Computed values

Compound, Symmetry, Case, Method, Remark, Result, measured
tetragonal calcium iridium gallium silicide Ca2Ir2GaSi, "P4mm, tetragonal", -, WC, -, volume 20.1 Å³/atom, -
tetragonal beryllium cadmium telluride Be4CdTe5, "I-4m2, tetragonal", uniaxial strain ∥ [001]: -0.8%, PET-OMat-S (machine-learned potential), -, lowest optical phonon at the zone centre (negative if imaginary) 42.10 cm⁻¹, -
tetragonal ordered CdS0.5Se0.5, "I41/amd, tetragonal", -1.5% biaxial strain parallel to (001), r2SCAN meta-GGA, -, lattice constant a 5.492 Å; lattice constant c 11.27 Å; density 6.563 g/cm³; mean distance to the nearest neighbour 2.734 Å; shortest distance from Cd to its first shell of neighbours 2.730 Å; longest distance from Cd to its first shell of neighbours 2.905 Å, -
monoclinic NbOCl2Br, "C2/m, monoclinic", -, rVV10, -, lowest optical phonon at the zone centre (negative if imaginary) -111.0 cm⁻¹, -
tetragonal Pt-Ni-Al compound PtNiAl2, "I-4m2, tetragonal", -, PBEsol+DMFT, -, largest lasting moment of a d shell in the paramagnet 0.032 μB; largest instantaneous moment of a d shell 0.956 μB; mass enhancement of the quasiparticles 1.121, -
orthorhombic ZnCd2SeSTe, "Imm2, orthorhombic", -, Stillinger-Weber (force field), -, volume 26.8 Å³/atom, -
orthorhombic ordered Zn0.25Hg0.75Se, "Amm2, orthorhombic", -, N12, -, volume 27.7 Å³/atom, -
tetragonal calcium palladium aluminum silicide CaPdAlSi2, "I-4m2, tetragonal", +2.4% biaxial strain parallel to (100), optB88-vdW, -, volume 18.3 Å³/atom, -
orthorhombic ordered Al1.5Ga0.5CO, "Fmm2, orthorhombic", uniaxial strain ∥ [010]: -1.6%, DFT (PBEsol), -, lowest optical phonon at the zone centre (negative if imaginary) 174.9 cm⁻¹, -
tetragonal zirconium copper phosphide ZrCu5P, "P4/mmm, tetragonal", -, PET-MAD-S 1.6 (machine-learned potential), -, shear modulus (Hill average) 17.85 GPa; Young's modulus (Hill average) 50.99 GPa; elastic constant C11 152.1 GPa; elastic constant C12 113.3 GPa; elastic constant C13 97.79 GPa; elastic constant C33 148.0 GPa, -
triclinic CaGe2O5, "P-1, triclinic", -, r2SCAN meta-GGA, -, volume 11.4 Å³/atom, volume = 11.35 Å³/atom (diffraction)
rhombohedral GeBiTe3, "R-3, rhombohedral", uniaxial strain ∥ [1-100]: +1.5%, rVV10, without LO-TO splitting, top optical phonon 264 cm-1, -
rhombohedral ordered Mg0.4Cd0.6Se, "R-3m, rhombohedral", -, GW (G0W0 from r2SCAN), -, calculated band gap 0.91 eV, -
monoclinic CdZn2C3N6, "C2/m, monoclinic", -, DFT (PBEsol), -, mean electronic relative permittivity 4.899; long-wavelength refractive index (mean over directions) 2.213, -
tetragonal Cu2MgGeTe4, "I-42m, tetragonal", cell parameters taken from MgCu2SiTe4, TPSSh, doubtful, calculated band gap 0.73 eV, -
rhombohedral Sr-Pd-Cu compound SrPdCu2, "R-3m, rhombohedral", -, LDA+SOC, -, calculated band gap 0.00 eV, -
rhombohedral silver boride AgB, "R-3m, rhombohedral", -, DFT (PBEsol), -, "density of states within about 0.2 eV of the Fermi level 0.280 states/eV per atom; Drude plasma energy (mean over directions) 6.794 eV; Drude plasma energy (in the basal plane) 7.251 eV; Drude plasma energy (along c) 5.774 eV; resistivity times mean free path, ρλ (mean over directions) 9.787 10⁻¹⁶ Ω m²; resistivity times mean free path, ρλ (in the basal plane) 8.091 10⁻¹⁶ Ω m²", -
orthorhombic InLiSSe, "I212121, orthorhombic", -, DFT (PBEsol), -, static permittivity 8.7, -
rhombohedral magnesium indium aluminum oxide MgInAlO4, "R3m, rhombohedral", -, DFT (PBEsol), -, bulk modulus 166 GPa, -
tetragonal AgSbF4, "P4/mmm, tetragonal", -, r2SCAN meta-GGA, -, energy of formation -1.94 eV/atom, -
CsAuMgTe2, Cmme, -, HSE06 hybrid DFT, -, energy of formation -0.91 eV/atom, -
monoclinic potassium lead hafnium telluride K2PbHfTe4, "P2/m, monoclinic", at 0.5 GPa, r2SCAN meta-GGA, without LO-TO splitting, top optical phonon 156 cm-1, -
rhombohedral BiSrBaSbO6, "R3, rhombohedral", -, LC-ωPBE, -, calculated smallest direct gap 9.299 eV, -
trigonal Mg-Au-Ag-Al compound MgAu2AgAl2, "P-3m1, trigonal", -, SevenNet-l3i5 (machine-learned potential), without LO-TO splitting, top optical phonon 225 cm-1, -